DFT results

We ran PBE on tetragonal FeCu₂GeS₄ (space group I4̄2m, No. 121) and found that its volume is 19 Å³ per atom. Measurements on it find a volume of 18.63 Å³/atom (diffraction).